Relaxed structures from a DFT study of Si on F's site in YF3 (Pnma)

They can include metastable forms and reference structures, such as a clean host or a free molecule. Learned potentials proposed many of the starting structures, and made any amorphous part.

A periodic cell (F71SiY24, charge +5), relaxed in HSE06 with forces of up to 0.10 eV/Å left:
96
Lattice="6.3732 -6.8609 4.3766 -6.3732 -6.8609 -4.3766 6.3732 0 -8.7532" pbc="T T T"
F 2.054 -6.365 -11.508
Y 2.264 -8.55 -10.776
F 4.064 -3.009 -10.167
F 2.721 -4.819 -9.399
F 0.999 -7.346 -9.291
Y 5.647 -1.363 -9.224
Y 5.36 -8.497 -8.993
Si 3.146 -3.322 -8.789
F 5.33 -13.169 -8.257
F 3.273 -8.537 -8.287
Y 0.689 -5.452 -8.322
F 5.338 -10.623 -8.169
F -1.169 -6.521 -8.207
F 4.534 -3.987 -8.151
F 3.585 -1.831 -8.159
F 5.304 -6.376 -8.023
F 2.218 -3.663 -7.439
F 8.542 -3.769 -7.218
Y 8.452 -8.389 -7.119
F 2.333 -6.211 -7.068
F 6.427 -1.74 -7.054
F 2.158 -10.745 -6.999
F 0.123 -8.553 -6.989
Y 4.09 -11.959 -6.761
F 8.285 -6.25 -6.832
F 6.367 -8.516 -6.641
Y 2.274 -8.611 -6.29
F 6.363 -4.736 -6.34
Y 4.318 -5.336 -6.221
F -0.13 -5.187 -6.185
F 6.288 -11.933 -6.101
Y 2.384 -1.546 -6.068
F -2.164 -7.267 -6.017
F 4.289 -0.415 -6.023
F 4.201 -9.9 -5.941
F 4.115 -7.445 -5.891
F 4.061 -3.061 -5.887
F 8.167 -9.426 -5.056
F 1.096 -3.033 -4.963
F 0.968 -9.854 -4.888
F 1.058 -7.272 -4.9
F -5.241 -7.176 -4.932
F 7.451 -2.935 -4.877
F -3.323 -5.125 -4.806
F 9.476 -5.049 -4.751
F 3.021 -11.994 -4.72
Y 5.503 -1.797 -4.657
Y -0.864 -8.567 -4.644
Y 5.319 -8.671 -4.461
F 5.859 -6.529 -4.473
F 3.066 -5.288 -4.453
Y 0.766 -11.974 -4.09
Y 7.353 -4.991 -4.071
F 3.162 -8.673 -4.014
F -3.086 -8.532 -4.041
Y 0.823 -5.137 -4.03
F 5.282 -4.027 -3.951
F 3.297 -1.668 -3.96
F 5.505 -10.779 -3.887
F -1.127 -10.713 -3.858
F -1.026 -6.43 -3.876
F -1.082 -3.779 -3.833
F 8.577 -6.492 -2.875
F 2.093 -13.284 -2.746
F 6.691 -8.578 -2.671
Y -2.388 -5.244 -2.71
F 2.017 -10.734 -2.624
F 2.07 -3.841 -2.603
F 0.097 -1.617 -2.606
Y 3.946 -12.019 -2.489
F 0.064 -8.502 -2.482
F 2.002 -6.404 -2.508
Y 3.988 -5.103 -2.291
F 4.4 -7.306 -2.116
Y 2.258 -8.568 -2.033
F 4.29 -9.84 -1.866
F 6.219 -5.177 -1.892
Y 2.359 -1.679 -1.914
F -0.226 -12.025 -1.79
F -2.199 -9.767 -1.651
F -0.329 -5.131 -1.725
F 4.245 -2.97 -1.694
F -2.272 -7.19 -1.598
F 7.381 -7.226 -0.538
F 0.789 -2.959 -0.521
F 1.053 -9.672 -0.365
Y 5.584 -8.56 -0.442
F 2.973 -5.252 -0.302
F 1.064 -7.311 -0.209
F 3.413 -8.435 -0.013
Y 0.821 -11.884 0.247
Y 0.786 -5.068 0.26
F 5.233 -6.419 0.434
F 2.252 -10.625 1.503
Y 3.981 -5.073 1.932
F 3.988 -7.394 2.597

A periodic cell (F71SiY24, charge +4, net moment 1 μB), relaxed in HSE06 with forces of up to 0.12 eV/Å left:
96
Lattice="6.3732 -6.8609 4.3766 -6.3732 -6.8609 -4.3766 6.3732 0 -8.7532" pbc="T T T"
F 2.059 -6.373 -11.436
Y 2.299 -8.601 -10.735
F 4.001 -3.024 -10.204
F 1.017 -7.373 -9.287
Y 5.653 -1.426 -9.155
Y 5.434 -8.549 -9.044
Si 3.159 -3.497 -8.791
F 3.3 -8.619 -8.36
Y 0.705 -5.434 -8.378
F 5.338 -13.221 -8.23
F 5.292 -10.706 -8.222
F -1.137 -6.51 -8.225
F 4.676 -3.96 -8.197
F 3.426 -1.94 -8.213
F 5.345 -6.386 -8.111
F 2.35 -3.875 -7.336
F 8.592 -10.679 -7.223
F 2.361 -6.337 -7.191
F 8.539 -3.792 -7.223
F 2.143 -10.787 -7.072
F 8.484 -6.244 -7.097
F 0.161 -8.569 -6.978
F 6.454 -1.776 -7.039
F 6.34 -8.73 -6.879
Y 8.458 -8.369 -6.854
Y 4.059 -11.99 -6.778
Y 2.33 -8.655 -6.321
Y 4.279 -5.365 -6.299
F 6.395 -5 -6.267
F -0.087 -5.207 -6.223
F 6.273 -11.959 -6.105
F 4.239 -7.488 -6.035
F -2.129 -7.293 -6.041
Y 2.385 -1.587 -6.043
F 4.306 -0.472 -6.033
F 4.199 -9.937 -5.924
F 4.148 -3.071 -5.914
F 8.009 -9.866 -4.984
F 7.414 -7.378 -5.022
F 1.071 -3.047 -4.953
F 1.049 -9.871 -4.903
F 1.103 -7.289 -4.941
F -5.24 -7.224 -4.893
F 7.444 -3.03 -4.922
F -3.317 -5.179 -4.795
F 9.438 -5.129 -4.787
F 3.048 -12.041 -4.722
Y -0.813 -8.592 -4.677
Y 5.501 -8.611 -4.565
F 2.98 -5.18 -4.6
Y 5.542 -1.824 -4.639
Y 0.808 -12.001 -4.089
F 5.279 -6.356 -4.115
Y 7.306 -5.187 -4.099
F 3.331 -8.576 -3.975
F -3.054 -8.539 -4.029
Y 0.821 -5.16 -4.043
F 3.311 -1.704 -3.959
F -1.051 -10.716 -3.857
F 5.522 -10.737 -3.868
F -1.024 -6.455 -3.906
F 5.335 -3.941 -3.892
F -1.072 -3.824 -3.812
F 2.121 -13.301 -2.715
F 2.099 -10.735 -2.688
F 8.594 -6.494 -2.748
Y -2.386 -5.277 -2.717
F 6.658 -8.571 -2.615
F 2.055 -6.418 -2.587
F 2.083 -3.851 -2.632
Y 3.977 -12.025 -2.49
F 0.12 -8.503 -2.536
F 0.093 -1.66 -2.546
Y 4.039 -5.151 -2.397
Y 2.329 -8.584 -1.988
Y 2.386 -1.706 -1.891
F -0.173 -12.031 -1.784
F 4.284 -9.886 -1.751
F 4.312 -7.318 -1.807
F -0.291 -5.167 -1.771
F 6.243 -5.224 -1.849
F -2.154 -9.798 -1.698
F 4.26 -2.999 -1.688
F -2.245 -7.206 -1.604
F 1.032 -9.795 -0.489
F 7.394 -7.277 -0.477
F 0.823 -2.999 -0.518
F 3.034 -5.164 -0.409
Y 5.549 -8.569 -0.347
F 1.099 -7.381 -0.276
F 3.387 -8.56 0.206
Y 0.864 -5.125 0.177
Y 0.821 -11.914 0.256
F 5.27 -6.432 0.529
Y 4.034 -5.081 1.921
F 4.041 -7.387 2.714

A periodic cell (F71SiY24, charge +3), relaxed in HSE06:
96
Lattice="6.3732 -6.8609 4.3766 -6.3732 -6.8609 -4.3766 6.3732 0 -8.7532" pbc="T T T"
F 2.064 -6.389 -11.453
Y 2.307 -8.601 -10.721
F 4.021 -2.953 -10.312
F 1.036 -7.35 -9.275
Y 5.631 -1.516 -9.106
Y 5.453 -8.554 -9.05
Si 3.175 -3.675 -8.891
Y 0.749 -5.363 -8.4
F 3.318 -8.606 -8.348
F 3.384 -2.055 -8.277
F 5.3 -10.714 -8.219
F -1.109 -6.487 -8.231
F 5.292 -6.364 -8.159
F 4.977 -3.795 -8.242
F 8.553 -10.683 -7.223
F 2.3 -6.389 -7.153
F 2.292 -3.854 -7.191
F 8.51 -3.815 -7.182
F 2.149 -10.78 -7.067
F 8.471 -6.289 -7.136
F 0.167 -8.575 -6.961
F 6.494 -1.744 -7.015
F 6.373 -8.661 -6.908
Y 4.056 -11.997 -6.785
Y 8.511 -8.401 -6.737
Y 4.198 -5.296 -6.451
Y 2.351 -8.638 -6.301
F -0.096 -5.195 -6.214
F 6.342 -5.074 -6.223
F 6.255 -11.976 -6.118
Y 2.378 -1.652 -6.094
F 4.224 -9.909 -5.953
F 4.253 -7.413 -5.994
F -2.13 -7.296 -6.048
F 4.29 -0.486 -6.048
F 4.21 -3.059 -5.929
F 7.884 -9.88 -4.958
F 7.438 -7.361 -4.989
F 1.055 -9.869 -4.897
F 1.094 -7.294 -4.928
F -5.272 -7.239 -4.91
F 1.055 -3.035 -4.921
F 7.434 -3.023 -4.916
F -3.325 -5.182 -4.791
F 9.419 -5.128 -4.786
F 3.053 -12.032 -4.729
Y -0.818 -8.595 -4.677
Y 5.526 -8.599 -4.576
F 3.01 -5.185 -4.642
Y 5.549 -1.797 -4.625
Y 0.812 -12.004 -4.087
Y 0.826 -5.159 -4.058
Y 7.28 -5.179 -4.086
F 3.344 -8.588 -3.97
F -3.05 -8.545 -4.02
F 5.324 -6.4 -3.97
F 3.313 -1.711 -3.976
F -1.059 -10.724 -3.86
F 5.485 -10.734 -3.861
F -1.03 -6.453 -3.896
F 11.7 -6.389 -3.855
F 5.342 -3.926 -3.857
F -1.084 -3.839 -3.827
F 2.126 -13.3 -2.72
F 2.107 -10.739 -2.69
F 8.588 -6.506 -2.749
Y -2.395 -5.258 -2.676
F 2.102 -3.857 -2.669
F 6.621 -8.581 -2.592
F 0.117 -8.526 -2.562
F 2.077 -6.421 -2.632
Y 3.994 -12.016 -2.486
F 0.077 -1.682 -2.543
Y 4.036 -5.153 -2.409
Y 2.326 -8.579 -1.976
Y 2.373 -1.712 -1.904
F -0.177 -12.018 -1.796
F 4.28 -7.312 -1.751
F 6.246 -5.204 -1.811
F -0.263 -5.145 -1.796
F 4.265 -9.878 -1.722
F -2.157 -9.816 -1.689
F 4.252 -2.994 -1.685
F -2.228 -7.231 -1.629
F 1.023 -9.801 -0.511
F 7.404 -7.292 -0.49
F 0.926 -2.976 -0.534
F 1.045 -7.334 -0.387
F 3.015 -5.143 -0.413
Y 5.54 -8.572 -0.328
Y 0.811 -11.939 0.241
F 3.357 -8.547 0.245
Y 0.822 -5.107 0.192
F 5.275 -6.438 0.539
Y 4.014 -5.093 1.917
F 4.062 -7.335 2.752

A periodic cell (F71SiY24, charge +2, net moment 1 μB), relaxed in HSE06 with forces of up to 0.15 eV/Å left:
96
Lattice="6.3732 -6.8609 4.3766 -6.3732 -6.8609 -4.3766 6.3732 0 -8.7532" pbc="T T T"
F 2.094 -6.382 -11.435
Y 2.351 -8.584 -10.686
F 4.203 -3.181 -10.216
F 1.049 -7.307 -9.241
Y 5.499 -8.533 -9.051
Y 5.699 -1.632 -9.076
Si 3.229 -3.885 -8.618
F 3.323 -8.579 -8.378
Y 0.673 -5.263 -8.437
F 3.297 -2.156 -8.351
F -1.155 -6.486 -8.257
F 5.312 -10.711 -8.211
F 5.327 -6.333 -8.188
F 5.548 -3.706 -8.128
F 8.55 -10.688 -7.177
F 8.535 -6.393 -7.16
F 2.294 -6.301 -7.17
F 1.962 -3.739 -7.207
F 2.146 -10.749 -7.096
F 8.551 -3.841 -7.141
F 0.152 -8.575 -7
F 6.435 -8.526 -7.005
F 6.55 -1.643 -6.954
Y 4.033 -12.003 -6.822
Y 8.563 -8.507 -6.511
Y 4.306 -5.275 -6.448
Y 2.343 -8.589 -6.338
F 6.198 -12.04 -6.161
F -0.163 -5.186 -6.209
F 6.448 -5.174 -6.158
F -2.135 -7.29 -6.05
Y 2.311 -1.654 -6.12
F 4.249 -0.497 -6.102
F 4.218 -9.896 -5.997
F 4.253 -7.417 -6.02
F 4.149 -3.036 -6.011
F 7.352 -9.863 -5.014
F 1.074 -7.281 -4.968
F 1.047 -9.859 -4.934
F 7.458 -7.348 -4.91
F -5.251 -7.246 -4.911
F 1.024 -3.006 -4.89
F 7.432 -3.008 -4.923
F 3.003 -12.043 -4.779
F -3.34 -5.175 -4.774
F 9.429 -5.16 -4.762
Y -0.82 -8.593 -4.681
F 3.006 -5.168 -4.691
Y 5.55 -1.758 -4.683
Y 5.515 -8.622 -4.584
Y 0.805 -11.99 -4.101
Y 0.831 -5.154 -4.089
Y 7.264 -5.171 -4.066
F 3.317 -8.582 -3.975
F -2.997 -8.53 -3.98
F 5.304 -6.404 -3.954
F 3.316 -1.703 -4.017
F -1.059 -10.729 -3.854
F -1.032 -6.443 -3.9
F 11.698 -6.428 -3.883
F 5.31 -3.918 -3.937
F -1.086 -3.844 -3.853
F 5.287 -10.762 -3.829
F 2.116 -13.292 -2.732
F 2.097 -10.734 -2.718
F 8.546 -6.494 -2.73
F 2.102 -6.418 -2.694
Y -2.369 -5.221 -2.664
F 2.138 -3.856 -2.722
F 0.121 -8.542 -2.599
Y 3.963 -12.013 -2.468
F 6.512 -8.547 -2.537
F 0.1 -1.708 -2.539
Y 4.021 -5.15 -2.446
Y 2.317 -8.571 -1.96
Y 2.393 -1.703 -1.943
F -0.169 -12.019 -1.788
F 6.231 -5.175 -1.832
F -0.192 -5.134 -1.843
F 4.206 -9.864 -1.67
F -2.13 -9.826 -1.665
F 4.235 -7.296 -1.697
F 4.266 -2.99 -1.704
F -2.193 -7.201 -1.619
F 1.145 -2.942 -0.57
F 1.022 -9.826 -0.536
F 1.037 -7.295 -0.52
F 7.376 -7.282 -0.482
F 3.063 -5.133 -0.423
Y 5.494 -8.563 -0.29
Y 0.884 -5.112 0.184
Y 0.803 -11.962 0.264
F 3.329 -8.571 0.353
F 5.277 -6.441 0.569
Y 4.024 -5.13 1.94
F 4.117 -7.433 2.805

A periodic cell (F71SiY24, charge +1), relaxed in HSE06 with forces of up to 0.25 eV/Å left:
96
Lattice="6.3732 -6.8609 4.3766 -6.3732 -6.8609 -4.3766 6.3732 0 -8.7532" pbc="T T T"
F 2.126 -6.425 -11.533
Y 2.322 -8.572 -10.731
F 1.138 -7.237 -9.246
Y 5.502 -8.648 -9.082
Y 5.502 -1.643 -9.083
Si 3.881 -5.143 -8.988
F 3.364 -8.536 -8.338
F 5.125 -6.32 -8.335
Y 0.865 -5.145 -8.28
F 5.127 -3.969 -8.336
F 5.286 -10.734 -8.218
F -1.009 -6.422 -8.198
F 8.5 -10.727 -7.157
F 2.175 -10.728 -7.107
F 8.494 -6.428 -7.148
F 8.495 -3.863 -7.148
F 6.498 -8.581 -6.975
F 6.498 -1.71 -6.975
F 0.17 -8.567 -6.938
F 2.111 -6.434 -6.857
F 2.11 -3.858 -6.854
Y 4.054 -12.007 -6.776
Y 8.696 -8.581 -6.353
Y 2.374 -8.598 -6.26
Y 4.073 -5.146 -6.314
F 6.303 -5.146 -6.268
Y 2.376 -1.694 -6.26
F 6.239 -12.006 -6.138
F -2.155 -7.291 -6.055
F -0.164 -5.146 -6.143
F 4.257 -9.875 -5.992
F 4.299 -7.342 -6.016
F 4.298 -2.95 -6.016
F 4.257 -0.416 -5.992
F 1.053 -9.89 -4.93
F 7.512 -9.915 -4.869
F -5.351 -7.284 -4.922
F 7.437 -7.318 -4.919
F -3.437 -5.146 -4.9
F 7.437 -2.973 -4.919
F 1.096 -7.349 -4.802
F 9.393 -5.145 -4.81
F 1.096 -2.941 -4.801
F 3.059 -12.006 -4.737
Y -0.817 -8.605 -4.68
Y 5.579 -8.614 -4.624
Y 5.578 -1.678 -4.624
F 3.013 -5.146 -4.49
Y 0.825 -12.006 -4.098
Y 7.266 -5.145 -4.11
F -3.066 -8.595 -4.046
F 3.368 -8.573 -3.973
F 9.737 -8.616 -3.961
F -1.011 -6.465 -3.955
Y 0.844 -5.145 -4.034
F -1.012 -3.826 -3.955
F 3.368 -1.718 -3.973
F -1.06 -10.732 -3.862
F 5.33 -6.394 -3.912
F 5.33 -3.898 -3.912
F 5.364 -10.73 -3.821
F 11.659 -6.418 -3.842
Y -2.36 -5.146 -2.882
F 2.117 -13.298 -2.748
F 2.117 -10.714 -2.748
F 8.548 -6.424 -2.731
F 0.129 -8.61 -2.579
F 6.544 -8.585 -2.56
F 2.128 -6.429 -2.596
F 2.128 -3.863 -2.597
F 0.129 -1.681 -2.578
Y 3.996 -12.007 -2.524
Y 4.063 -5.145 -2.388
Y 2.339 -8.584 -1.926
F -0.128 -5.146 -1.907
Y 2.339 -1.707 -1.926
F -0.179 -12.006 -1.795
F 6.255 -5.146 -1.825
F -2.185 -9.882 -1.668
F 4.218 -9.861 -1.678
F -2.148 -7.362 -1.749
F 4.273 -7.296 -1.691
F 4.273 -2.995 -1.69
F -2.148 -2.929 -1.749
F 7.426 -7.262 -0.553
F 1.021 -9.867 -0.545
F 0.937 -7.29 -0.505
F 0.938 -3 -0.505
F 3.067 -5.146 -0.368
Y 5.555 -8.548 -0.303
Y 0.908 -5.145 0.194
Y 0.771 -12.006 0.28
F 3.306 -8.557 0.33
F 5.313 -6.419 0.514
Y 4.01 -5.146 1.913
F 4.188 -7.269 2.708

A periodic cell (F71SiY24, net moment 1 μB), relaxed in HSE06 with forces of up to 0.11 eV/Å left:
96
Lattice="6.3732 -6.8609 4.3766 -6.3732 -6.8609 -4.3766 6.3732 0 -8.7532" pbc="T T T"
F 2.065 -6.506 -11.607
Y 2.34 -8.593 -10.698
F 4.038 -3.115 -10.101
F 1.089 -7.254 -9.257
Si 3.458 -4.788 -9.22
Y 5.522 -8.566 -9.059
Y 5.525 -1.684 -8.967
F 3.357 -8.531 -8.385
Y 0.802 -5.106 -8.333
F 5.276 -10.708 -8.214
F 5.397 -6.455 -8.157
F -1.06 -6.429 -8.211
F 5.531 -3.785 -8.063
F 8.528 -10.711 -7.25
F 8.488 -6.44 -7.15
F 2.176 -10.705 -7.122
F 2.213 -6.402 -7.076
F 8.496 -3.867 -7.141
F 0.158 -8.56 -6.954
F 6.507 -8.61 -6.972
F 6.517 -1.638 -6.922
Y 4.032 -11.998 -6.79
F 2.003 -3.843 -6.805
Y 4.144 -5.115 -6.578
Y 2.389 -8.561 -6.319
Y 8.651 -8.576 -6.349
Y 2.343 -1.701 -6.229
F 6.21 -11.981 -6.15
F -2.174 -7.287 -6.054
F 6.321 -5.173 -6.098
F -0.209 -5.149 -6.148
F 4.243 -9.851 -6.01
F 4.268 -7.314 -5.979
F 4.257 -2.951 -5.978
F 4.239 -0.403 -5.987
F 1.067 -9.886 -4.957
F 7.427 -9.846 -4.875
F 1.155 -7.314 -4.939
F 7.433 -7.314 -4.901
F -3.467 -5.188 -4.935
F 7.438 -2.972 -4.909
F 9.391 -5.169 -4.794
F 1.032 -2.927 -4.759
F 3.031 -12.002 -4.75
Y -0.796 -8.633 -4.73
Y 5.543 -8.576 -4.607
F 3.071 -5.134 -4.633
Y 5.565 -1.68 -4.64
Y 0.797 -12.01 -4.103
Y 0.886 -5.125 -4.104
Y 7.241 -5.144 -4.081
F -3.027 -8.568 -4.028
F 3.354 -8.594 -3.967
F -0.891 -6.539 -3.989
F 3.335 -1.7 -3.974
F -1.068 -10.737 -3.865
F -1.082 -3.865 -3.891
F 5.297 -10.706 -3.829
F 9.733 -8.544 -3.845
F 5.345 -6.425 -3.821
F 11.652 -6.408 -3.835
F 5.35 -3.865 -3.848
Y -2.373 -5.38 -2.955
F 2.091 -13.307 -2.764
F 2.095 -10.729 -2.758
F 0.163 -8.61 -2.653
F 2.153 -6.434 -2.713
F 8.51 -6.404 -2.686
F 2.152 -3.868 -2.677
Y 3.973 -12.014 -2.545
F 6.502 -8.591 -2.535
F 0.037 -1.748 -2.545
Y 4.04 -5.149 -2.437
Y 2.329 -8.589 -1.96
F -0.091 -5.173 -1.942
Y 2.318 -1.709 -1.932
F -0.203 -12.006 -1.798
F -2.115 -7.381 -1.792
F 6.225 -5.134 -1.787
F -2.164 -9.893 -1.655
F 4.182 -9.88 -1.652
F 4.224 -7.307 -1.651
F 4.241 -2.993 -1.69
F 0.994 -9.859 -0.583
F 1.045 -7.322 -0.578
F 1.059 -2.963 -0.556
F 0.978 -0.413 -0.587
F 7.379 -7.269 -0.528
F 3.053 -5.15 -0.401
Y 5.509 -8.571 -0.271
Y 0.846 -5.152 0.165
Y 0.748 -11.983 0.269
F 3.341 -8.592 0.417
F 5.288 -6.433 0.547
Y 3.982 -5.161 1.915
F 4.174 -7.363 2.738

A periodic cell (F71SiY24, charge -1, net moment 2 μB), relaxed in HSE06:
96
Lattice="6.3732 -6.8609 4.3766 -6.3732 -6.8609 -4.3766 6.3732 0 -8.7532" pbc="T T T"
F 2.126 -6.473 -11.62
Y 2.357 -8.534 -10.671
F 1.02 -7.301 -9.233
Si 3.31 -5.148 -9.13
Y 5.528 -8.567 -9.036
Y 5.528 -1.728 -9.036
F 3.343 -8.538 -8.355
Y 0.781 -5.148 -8.29
F 5.29 -10.725 -8.209
F -1.111 -6.45 -8.206
F 5.481 -6.484 -8.111
F 5.481 -3.811 -8.11
F 8.499 -10.683 -7.244
F 2.154 -10.724 -7.103
F 8.491 -6.443 -7.138
F 8.491 -3.852 -7.138
F 6.538 -8.633 -6.952
F 6.539 -1.662 -6.952
F 0.129 -8.567 -6.926
Y 4.036 -12.008 -6.801
F 2.013 -6.444 -6.817
F 2.013 -3.851 -6.817
Y 4.11 -5.148 -6.591
Y 2.345 -8.578 -6.275
Y 8.73 -8.622 -6.295
Y 2.344 -1.717 -6.275
F 6.196 -12.008 -6.144
F -0.236 -5.147 -6.139
F 6.314 -5.148 -6.104
F 4.23 -9.863 -6.02
F -2.184 -7.291 -6.035
F 4.247 -7.336 -5.999
F 4.247 -2.959 -5.999
F 4.23 -0.432 -6.02
F 1.027 -9.906 -4.943
F 7.393 -9.855 -4.856
F 7.441 -7.316 -4.903
F -3.436 -5.148 -4.905
F 7.44 -2.979 -4.903
F 3.015 -12.008 -4.768
F 1.082 -7.387 -4.796
F 9.392 -5.147 -4.778
F 1.082 -2.908 -4.796
Y -0.843 -8.605 -4.66
Y 5.551 -8.591 -4.64
F 3.077 -5.148 -4.619
Y 5.551 -1.704 -4.64
Y 0.795 -12.008 -4.097
Y 0.891 -5.148 -4.12
Y 7.239 -5.148 -4.096
F -3.06 -8.604 -4.025
F 3.344 -8.594 -3.976
F 9.717 -8.618 -3.978
F -0.978 -6.465 -3.974
F -0.978 -3.83 -3.974
F 3.344 -1.701 -3.976
F -1.083 -10.735 -3.85
F 5.263 -10.706 -3.83
F 5.344 -6.427 -3.846
F 11.663 -6.431 -3.832
F 5.344 -3.868 -3.847
Y -2.331 -5.148 -2.856
F 2.103 -13.294 -2.76
F 2.103 -10.723 -2.76
F 2.161 -6.427 -2.696
F 8.528 -6.432 -2.727
F 2.161 -3.868 -2.696
F 0.163 -8.637 -2.622
F 6.502 -8.589 -2.55
F 0.163 -1.659 -2.622
Y 3.968 -12.008 -2.524
Y 4.042 -5.148 -2.437
Y 2.336 -8.584 -1.936
F -0.085 -5.147 -1.948
Y 2.336 -1.711 -1.936
F -0.187 -12.008 -1.804
F -2.04 -7.427 -1.827
F 6.227 -5.147 -1.796
F -2.04 -2.869 -1.827
F 4.19 -9.865 -1.658
F 4.249 -7.296 -1.676
F 4.249 -2.999 -1.677
F -2.176 -9.9 -1.629
F 0.994 -9.87 -0.581
F 1.046 -7.314 -0.593
F 7.4 -7.25 -0.566
F 1.046 -2.982 -0.593
F 0.994 -0.425 -0.581
F 3.05 -5.147 -0.4
Y 5.531 -8.551 -0.284
Y 0.84 -5.148 0.192
Y 0.766 -12.008 0.276
F 3.313 -8.552 0.352
F 5.29 -6.421 0.527
Y 3.972 -5.147 1.918
F 4.197 -7.256 2.748

A periodic cell (F71SiY24, charge -2, net moment 1 μB), relaxed in HSE06:
96
Lattice="6.3732 -6.8609 4.3766 -6.3732 -6.8609 -4.3766 6.3732 0 -8.7532" pbc="T T T"
F 2.079 -6.482 -11.545
Y 2.321 -8.584 -10.681
F 1.116 -7.301 -9.22
Si 3.506 -4.185 -9.141
Y 5.505 -8.569 -9.009
Y 5.372 -1.861 -8.909
Y 0.922 -5.139 -8.418
F 3.343 -8.584 -8.345
F 5.275 -10.747 -8.21
F -1.036 -6.453 -8.221
F 5.393 -6.418 -8.172
F 5.871 -3.796 -7.702
F 8.483 -6.415 -7.182
F 8.524 -3.845 -7.169
F 2.167 -10.697 -7.085
F 6.547 -8.608 -7.018
F 2.221 -6.429 -7.042
F 0.172 -8.594 -6.946
F 6.49 -1.564 -6.87
Y 4.038 -12.023 -6.775
F 1.958 -3.857 -6.798
Y 4.16 -5.111 -6.663
Y 8.746 -8.699 -6.358
Y 2.399 -8.579 -6.283
F 6.231 -12.024 -6.155
F -0.151 -5.258 -6.186
Y 2.283 -1.711 -6.176
F -2.119 -7.322 -6.056
F 4.266 -9.88 -6.003
F 4.286 -7.354 -6.002
F 6.27 -5.338 -5.951
F 10.468 -7.216 -5.866
F 4.216 -2.95 -5.944
F 4.202 -0.396 -5.92
F 1.059 -9.907 -4.921
F 7.331 -9.859 -4.943
F 7.477 -7.352 -4.89
F 1.119 -7.343 -4.916
F -3.421 -5.265 -4.899
F 7.418 -3.007 -4.928
F 0.955 -2.959 -4.784
F 3.031 -11.994 -4.733
Y -0.805 -8.637 -4.701
F 3.08 -5.174 -4.668
F 9.367 -5.105 -4.748
Y 5.57 -8.58 -4.604
Y 5.552 -1.693 -4.635
Y 0.793 -12.048 -4.068
Y 0.869 -5.168 -4.147
F -1.09 -4.071 -4.1
F -3.043 -8.578 -4.003
F 3.338 -8.606 -3.991
Y 7.232 -5.178 -4.04
F -0.964 -6.568 -3.908
F 3.32 -1.716 -3.944
F -1.073 -10.756 -3.829
F 5.332 -10.741 -3.815
F 5.349 -6.46 -3.778
F 11.648 -6.433 -3.792
F 5.343 -3.869 -3.821
F 9.692 -8.345 -3.723
Y -2.403 -5.262 -2.758
F 2.156 -13.295 -2.745
F 2.111 -10.755 -2.739
F 0.136 -8.619 -2.675
F 2.152 -6.456 -2.725
F 2.172 -3.891 -2.718
F 0.377 -1.572 -2.722
F 6.54 -8.6 -2.594
F 8.482 -6.367 -2.617
Y 4.038 -12.02 -2.503
Y 4.033 -5.176 -2.455
Y 2.308 -8.604 -1.959
F -0.092 -5.153 -1.976
Y 2.346 -1.71 -1.885
F -0.189 -12.056 -1.818
F 6.204 -5.12 -1.754
F 4.185 -9.874 -1.669
F -2.168 -7.316 -1.683
F 4.254 -7.32 -1.658
F 4.248 -3.023 -1.655
F -2.166 -9.865 -1.643
F 0.899 -9.896 -0.664
F 0.945 -7.305 -0.661
F 0.976 -3.007 -0.652
F 7.302 -7.257 -0.55
F 0.96 -0.477 -0.532
F 3.053 -5.146 -0.436
Y 5.399 -8.628 -0.099
Y 0.866 -5.173 0.12
Y 0.746 -12.061 0.233
F 3.057 -8.493 0.179
F 5.216 -6.452 0.59
F 2.116 -10.704 1.341
F 4.545 -9.294 1.881
Y 3.954 -5.167 1.958
